First-principles data

Calculations on Ca2CuInS4 (I-42m) with DD-r²SCANH yield a calculated bandgap of 2.57 eV.

Calculations on HfZn2Ge (hafnium zinc germanide) (#123) with HSE06 yield a calculated bandgap of 0.00 eV.

Calculations on Sn2Pb5Si (P3m1) with r²SCAN yield a calculated bandgap of 0.00 eV.

Calculations on MgO2 (Cmcm) with HSE06 yield a calculated bandgap of 3.67 eV. Experimentally, MgO2 (Pa-3) has an optical gap of 4.41 eV (nanostructure, UV-Vis absorption).

With HSE06, we obtain for the Ta-Nb-Co-Al compound TaNbCo4Al6 (#139) a calculated bandgap of 0.00 eV.

With HSE06, we obtain for B5Bi2As2Sb (#160) a calculated bandgap of 0.95 eV.

Calculations on PbSnSeTe (P2/m) with HSE06 yield a calculated bandgap of 0.18 eV.

Calculations on Sc4GeO8 (#12) (on the lattice of Ga4GeO8) with r²SCANh yield a calculated bandgap of 5.16 eV.

With DD-RSH-CAM, we obtain for Ti2Pt2TlSb (titanium platinum thallium antimonide) (#122) a calculated bandgap of 0.92 eV.

With LDA, we obtain for L12 NbZn3 (Pm-3m) a calculated bandgap of 0.00 eV.

Calculations on ScAlN2 (scandium aluminum nitride) (#31) with HSEsol yield a calculated bandgap of 3.72 eV.

Calculations on SrWS4 (I41/a) (on the lattice of CaWS4) with PBEsol yield a calculated bandgap of 0.96 eV.

With vdW-DF-cx+U, we obtain for AgSO4 (#82) a calculated bandgap of 0.00 eV.

Calculations on Ag2NaRbSe2Te4 (#5) with GW (G0W0 from r²SCAN) yield a calculated bandgap of 0.53 eV.

With HSE06, we obtain for Ta2MoSi (tantalum molybdenum silicide) (#131) a calculated bandgap of 0.00 eV.

Calculations on the Ir-Pt compound IrPt (#166) (on the lattice of IrRh) with HISS+SOC yield a calculated bandgap of 0.00 eV.